Q: What does r²SCAN+U give for YCr(BO3)2 (R-3) (remark: the magnetic order is undecided)?
A: The largest atomic moment is 2.48 μB, the magnetisation is 0.34 T and the lead of parallel spins over the best other order is 0.0 meV per magnetic atom.

Task: estimate the r²SCAN+rVV10 result for Ta5S2 (I4/mmm).
Answer: density 13.54 g/cm³, cohesive energy 7.44 eV/atom and states at Fermi level 0.397 per eV per atom

Q: What does DFT-PBE give for CaZnAsH (P3m1)?
A: The calculated least direct gap is 1.28 eV.

Task: estimate the r²SCAN+U+rVV10 result for KMnO2 (Pmmn).
Answer: density 4.04 g/cm³ and energy above competing phases 5 meV/atom

In the lab, MnTe (P63/mmc) shows an ordered moment of 4.8 μB (hexagonal NiAs type, for Mn, neutron diffraction).
Task: estimate the DFT-PBE result for alpha-manganese telluride.
Answer: largest atomic moment 4.05 μB, magnetisation 0.00 T, size of the spin polarisation at Fermi level 0.0 % and lead of parallel spins over the best other order -150 meV per magnetic atom

Task: estimate the DFT-r2SCAN result for YPtIn (P-62m) (nonmagnetic calculation).
Answer: volume 21.7 Å³/atom

Q: What does DFT-r2SCAN give for RaSi7P10 (P1) (nonmagnetic calculation)?
A: The density is 3.23 g/cm³ and the cohesive energy is 4.14 eV/atom.

Task: estimate the r²SCAN+U result for Rb2VOCl4 (P4mm) (remark: the magnetic order is undecided).
Answer: magnetic moment 0.12 μB/atom